First-principles data

DFT (r2SCAN) gives NdCrGe3 (space group P6_3/mmc) a volume of 19.3 Å³ per atom. Measurements on it find a volume of 18.50 Å³/atom (295 K, diffraction).

DFT (r2SCAN) predicts that Y11Ir4In9 (space group Cmmm) has a resistivity times mean free path along worst axis of 63.9 ×10⁻¹⁶ Ω m².

DFT (r2SCAN) gives Y5Pd4Au (space group P4/mmm) a states at the Fermi level per eV per atom of its element (Y 4d) of 0.67, a states at the Fermi level per eV per atom of its element (Pd 4d) of 0.18 and a states at the Fermi level per eV per atom of its element (Au 5d) of 0.094.

hybrid DFT (HSE06) predicts that BaCl2F8 (space group I-4) has a theoretical least direct gap of 5.52 eV and a theoretical band gap with spin-orbit coupling of 5.49 eV.

DFT (r2SCAN) gives KHgF4 (space group I4/mcm) an energy above hull of 0.0 meV/atom, a cohesive energy of 2.74 eV/atom, a density of 5.21 g/cm³ and a formation energy with spin-orbit coupling of -1.946 eV/atom.

DFT (r2SCAN) predicts that SrAuSn4 (space group Cmcm) has an absorption of a small sphere in water (400 to 700 nm) of 13 μm²/μm³ and an absorption of a small sphere in water (700 to 1350 nm) of 3.4 μm²/μm³.

DFT (r2SCAN) predicts that Hf4Mo2C3As3 (space group C2/c) has a field gradient Vzz (Mo) of -1.07 ×10²¹ V/m², a field gradient's asymmetry (Mo) of 0.69, a quadrupole coupling size (Mo) of 0.571 MHz and a highest NQR line (Mo) of 0.159 MHz.

DFT (r2SCAN) predicts that LiNb13O33 (space group C2/m) has a density of 4.37 g/cm³.

DFT (r2SCAN) predicts that La5PtAg4 (space group P4/mmm) has a reflectance (450 nm) of 45 %, a reflectance (550 nm) of 54 %, a reflectance (633 nm) of 47 % and a reflectance (650 nm) of 48 %.

DFT (r2SCAN) predicts that Sr2Ca6Ru (space group Fm-3m) has a volume of 41.6 Å³ per atom.

DFT (r2SCAN) predicts that Ca2YAu2 (space group P4/mbm) has a resistivity times mean free path along worst axis of 34.4 ×10⁻¹⁶ Ω m².

DFT (r2SCAN) gives Na3Ag(CO3)2 (space group C2/m) a field gradient Vzz (Ag) of 10.5 ×10²¹ V/m², a field gradient's asymmetry (Ag) of 0.29, a field gradient Vzz (C) of 3.03 ×10²¹ V/m² and a field gradient's asymmetry (C) of 0.09.